Simulation summary

Crystal & Symmetry & Case & Method & Result & experiment \\
\hline
Ga2Al2N2AsSb & Pmm2 & - & mBEEF & density of states within about 0.4 eV of the Fermi level 0.142 states/eV per atom & - \\
Zn6SSe5 & P3m1 & - & PBEsol & formation energy -0.69 eV/atom & - \\
SrGa2 & P63/mmc & - & PBEsol & volume 23.3 Å³/atom & - \\
CuBS2 & I-42d & under biaxial strain of +3% in the (110) plane, other dimensions fixed & HSE03 & theoretical smallest direct gap 2.740 eV & unstrained CuBS2 (I-42d): band gap 3.61 eV (powder, UV-Vis diffuse reflectance) \\
CaRbCsCl4 & I4mm & - & LDA & formation energy -2.54 eV/atom & - \\
TlCu3S2 & P-3m1 & - & PBEsol & formation energy -0.18 eV/atom & TlCu3S2 (C2/m): formation enthalpy -159.2 kJ/mol, or -0.275 eV/atom (298 K, EMF) \\
KRbLiSb & F-43m & - & PET-OMat-S+D3(BJ) (machine-learned potential) & volume 35.6 Å³/atom & - \\
NaYIn2Br6 & R3 & - & SevenNet-0 (machine-learned potential) & formation energy -1.47 eV/atom & - \\